Crystal	Symmetry	System	Method	Remark	Result	experiment
hexagonal diamond Sn	P6<sub>3</sub>/mmc	-1% biaxial strain parallel to (11-20)	PET-OMat-S (machine-learned potential)	without LO-TO splitting	ω<sub>max</sub>(Γ) 185 cm^-1	unstrained Sn (beta-Sn, body-centred tetragonal, I41/amd): highest zone-centre phonon = 125.1 cm⁻¹ (300 K, Raman scattering)
NaScF<sub>4</sub>	R-3m	-	GGA-PBE	without LO-TO splitting	ω<sub>max</sub>(Γ) 466 cm^-1	-
AlBN<sub>2</sub>	C2/m	P = 1.5 GPa	rev-vdW-DF2	-	lattice parameter along the a axis 12.82 Å; length of lattice vector b 2.746 Å; c 5.011 Å; theoretical density 2.631 g cm⁻³; average nearest-neighbour interatomic distance 1.535 Å; minimum first-shell distance around N 1.419 Å	-
MnS	Cmc2<sub>1</sub>	uniaxial strain ε = +0.5% along [001]	SevenNet-0 (machine-learned potential)	doubtful	average volume per atom 23 Å³/atom	unstrained MnS (F-43m): volume = 21.95 Å³/atom (diffraction)
cubic ReO<sub>3</sub>	-	+1.5% biaxial strain parallel to (110)	GGA-PBEsol	without LO-TO splitting	ω<sub>max</sub>(Γ) 716 cm^-1	-
AuCuHgI<sub>4</sub>	P222	-	MACE-MPA-0 (machine-learned potential)	-	E<sub>f</sub> -0.3 eV atom⁻¹	-
Hf<sub>3</sub>VO<sub>8</sub>	Amm2	-	GGA-PBE	-	theoretical density 9.090 g cm⁻³; average nearest-neighbour interatomic distance 1.998 Å; lattice parameter along the a axis 3.517 Å; length of lattice vector b 7.105 Å; c 10.45 Å; mean bond length between the V site and its 4 nearest neighbours 1.949 Å	-
δ-Ni<sub>5</sub>Ga<sub>3</sub>	-	-	GGA-PBE	-	E<sub>f</sub> -0.4 eV atom⁻¹	-